{"compound": "Al₃As₂Sb", "space_group": "P3m1", "method": "r2SCAN", "volume [Å³/atom]": 25}
{"compound": "GaSc₂BN₄", "space_group": "Pmm2", "system": "using the GaAl₂BN₄ cell parameters", "method": "rev-vdW-DF2", "mean distance to the nearest neighbour [Å]": 1.648, "mean distance from the Sc site to its 3 nearest neighbours [Å]": 1.876}
{"compound": "C15 ScAl₂", "space_group": "Fd3̄m", "method": "rSCAN", "remark": "doubtful: it includes the strain energy of another functional's geometry", "formation energy [eV/atom]": -0.6, "expt.": "formation enthalpy = -141.6 kJ/mol (reaction calorimetry)"}
{"compound": "intermetallic La₂IrIn₈", "space_group": "P4/mmm", "method": "r2SCAN", "lattice constant a [Å]": 4.732, "lattice constant c [Å]": 12.43, "density [g/cm³]": 8.287, "mean distance to the nearest neighbour [Å]": 3.080, "shortest distance from La to its first shell of neighbours [Å]": 3.313, "longest distance from La to its first shell of neighbours [Å]": 3.785, "expt.": "a = 4.703, c = 12.36 Å (powder X-ray diffraction of In-flux-grown crystals)"}
{"compound": "GeO2", "space_group": "P43212", "method": "PBEsol", "remark": "without LO-TO splitting", "highest zone-center phonon [cm-1]": 908, "expt.": "GeO2 (rutile, P42/mnm): highest zone-centre phonon = 870 cm⁻¹ (B2g Raman)"}
{"compound": "IrPt₂NiSi₄ (iridium platinum nickel silicide)", "space_group": "Pm", "system": "under biaxial strain of -4.5% in the (001) plane", "method": "PET-OMat-S (machine-learned potential)", "volume [Å³/atom]": 14}
{"compound": "MgVPCl", "space_group": "P4/mmm", "system": "under biaxial strain of -1.5% in the (001) plane", "method": "LDA (VWN)", "magnetic moment [μB/atom]": 0.0}
{"compound": "TaW2Mo2C5", "space_group": "P3m1", "system": "at 1.5 GPa", "method": "PBE", "change in volume [%]": -0.427}
{"compound": "hexagonal La2O3", "space_group": "P-3m1", "system": "+1.5% biaxial strain in the (0001) plane", "method": "PBE+D3(BJ)", "calculated smallest direct gap [eV]": 3.996, "expt.": "La2O3 (C-form, Ia-3): optical gap = 5.6 eV (film, onset of strong absorption, UV absorption edge)"}
{"compound": "BaCaZr₂O₆ (barium calcium zirconium oxide)", "space_group": "P4/mmm", "method": "PBE", "calculated band gap [eV]": 3.2}
{"compound": "Na2SrPbS4", "space_group": "I-42m", "method": "PET-MAD-S 1.6 (machine-learned potential)", "remark": "without LO-TO splitting", "highest zone-center phonon [cm-1]": 306}
{"compound": "Hg2SSe", "space_group": "R3m", "method": "PBEsol", "elastic constant C44 [GPa]": 12.64, "Poisson's ratio (Hill average)": 0.377, "longitudinal speed of sound in a polycrystal [km/s]": 3.098, "transverse speed of sound in a polycrystal [km/s]": 1.377, "elastic Debye temperature [K]": 153.7}
{"compound": "ordered W₀.₅Mo₀.₅Se₂", "system": "ultrathin sheet, biaxial strain ε∥ = -1%", "method": "PBE", "remark": "without LO-TO splitting", "highest zone-center phonon [cm-1]": 336}
{"compound": "ZrPCl", "space_group": "P3m1", "system": "+1.2% biaxial strain in the (0001) plane", "method": "GW (G0W0@PBE)", "calculated band gap [eV]": 2.4}
{"compound": "LuYO3", "space_group": "P3m1", "method": "MACE-MPA-0+D3(BJ) (machine-learned potential)", "volume [Å³/atom]": 13}
{"compound": "TaWS₂Se₂", "space_group": "P3m1", "system": "under 1.5 GPa pressure", "method": "r2SCAN", "density of states within about 0.2 eV of the Fermi level [states/eV per atom]": 0.410}
{"compound": "half-Heusler HfNiSi", "method": "rSCAN", "remark": "without LO-TO splitting", "highest zone-center phonon [cm-1]": 317}
{"compound": "Cd₃SeTe₂", "space_group": "P3̄m1", "method": "HSE06", "calculated band gap [eV]": 0.0}
{"compound": "Mo₂N (dimolybdenum nitride)", "space_group": "R3̄m", "system": "+2.25% shear deformation between [0001] and [11̄00]", "method": "PBEsol", "calculated band gap [eV]": 0.0, "expt.": "unstrained Mo2N (phase not stated): band gap = 0 eV (a metal, no gap)"}
{"compound": "ordered InTe₀.₅Se₀.₅", "space_group": "R3m", "method": "PBE+D3(BJ)", "formation energy [eV/atom]": -0.4}
{"compound": "3C-silicon carbide", "system": "under 2.5 GPa pressure", "method": "GW (G0W0@PBE)", "calculated smallest direct gap [eV]": 5.615, "expt.": "SiC (3C, F-43m) at ambient pressure: smallest direct gap = 6.0 eV (298 K)"}
{"compound": "cubic calcium titanium oxide", "method": "MACE-MPA-0+D3(BJ) (machine-learned potential)", "formation energy [eV/atom]": -3.3, "expt.": "CaTiO3 (Pnma): formation enthalpy = -1660.6 kJ/mol (298 K)"}
{"compound": "In2Ga2SSe3", "space_group": "P3m1", "system": "+1.2% biaxial strain in the (0001) plane", "method": "HSE06@PBE", "calculated band gap [eV]": 1.0}
{"compound": "Ni2GeSi", "space_group": "P21", "system": "-1.6% biaxial strain in the (001) plane", "method": "PBEsol", "volume [Å³/atom]": 12}